DFT results

NaLaS2 (P-3m1)
functional: an optimally tuned hybrid with spin-orbit coupling
calculated band gap: 4.05 eV

BaCoCuO₅Y (P4/nmm, No. 129)
functional: r²SCAN
largest local moment: 2.57 μB
magnetisation μ0M: 0.00 T
ferromagnetic stabilization energy relative to the lowest competing magnetic order: -22 meV per magnetic atom

LiV4O5 (P-1)
functional: r2SCAN+U
largest local moment: 2.00 μB
magnetisation μ0M: 0.00 T
spin polarization ratio at the Fermi energy (absolute value): 0.0 %
ferromagnetic stabilization energy relative to the lowest competing magnetic order: -246 meV per magnetic atom

PbMgGe2O6 (C2/m)
functional: r2SCAN+rVV10
compression modulus: 115 GPa

germanium phosphide (GeP) (R3m, No. 160)
functional: r2SCAN+D4
formation energy: 0.06 eV atom⁻¹
expt.: GeP (C2/m): formation enthalpy -21 kJ/mol (298.15 K)

Cl₁₆ScTi₆ (P-3m1, No. 164)
functional: r2SCAN+rVV10
formation energy: -1.98 eV atom⁻¹

CuLi₄O₆Te (C2/m, No. 12)
functional: r²SCAN
formation energy: -1.72 eV atom⁻¹

N₂O₅S₃ (Cm, No. 8)
functional: HSE
calculated minimum direct band gap: 3.89 eV

Cr₂CsKTe₄ (R-3m, No. 166)
functional: r²SCAN
largest local moment: 3.28 μB
magnetisation μ0M: 0.00 T
ferromagnetic stabilization energy relative to the lowest competing magnetic order: 0.0 meV per magnetic atom

Br₄In₄SnTe (Imm2, No. 44)
functional: an optimally tuned hybrid with spin-orbit coupling
calculated band gap: 0.74 eV

Mn2SbI (P-6m2)
functional: r2SCAN+rVV10
ρ: 5.83 g/cm^3
E_coh: 3.04 eV atom⁻¹

copper(I) iodide (CuI) (Pm, No. 6)
functional: vdW-DF-cx
magnetization M: 0.00 μ_B/atom

K2AgCl3F2 (P4/mmm)
functional: r²SCAN
magnetization M: 0.00 μ_B/atom

ordered Na₀.₈₇₅Li₀.₁₂₅ (Pm-3, No. 200)
functional: r²SCAN
formation energy: 0.04 eV atom⁻¹

AgClO₂Pb (Cmcm, No. 63)
functional: HSE
calculated minimum direct band gap: 1.94 eV
ρ: 6.53 g/cm^3
energy above the convex hull of competing phases: 228 meV/atom

Ta2NiTe3 (C2/m)
functional: r2SCAN+rVV10
remark: the magnetic order is undecided
largest local moment: 0.20 μB
magnetisation μ0M: 0.00 T
spin polarization ratio at the Fermi energy (absolute value): 0.0 %
ferromagnetic stabilization energy relative to the lowest competing magnetic order: -3 meV per magnetic atom

MgP₂Sr₂ (Ibam, No. 72)
functional: HSE
calculated band gap: 1.98 eV

FeMnS₄Tl₃ (P1, No. 1)
functional: r²SCAN
V/N: 26.9 Å³ per atom

B₂Hf₂Os (P4/mbm, No. 127)
functional: r²SCAN
rigidity modulus: 187 GPa
E: 450 GPa

CsK2Sb (Fm-3m)
functional: r²SCAN
V/N: 40.3 Å³ per atom

BiCdIO₂ (Amm2, No. 38)
functional: r2SCAN+rVV10
calculated minimum direct band gap: 2.32 eV
expt.: BiCdIO2 (alloy, I4/mmm): band gap 2.52 eV (nanostructure, optical absorption edge)

LiLu₂O₆Ta (R3, No. 146)
functional: r2SCANh
calculated band gap: 5.87 eV

B₄CoV₃ (Immm, No. 71)
functional: GGA-PBE
ρ: 5.54 g/cm^3
energy above the convex hull of competing phases: 364 meV/atom
E_coh: 6.15 eV atom⁻¹
DOS at EF: 0.52 per eV per atom

O₈PSr₃Ta (R3m, No. 160)
functional: r2SCAN+rVV10
ρ: 5.45 g/cm^3
energy above the convex hull of competing phases: 104 meV/atom
E_coh: 6.31 eV atom⁻¹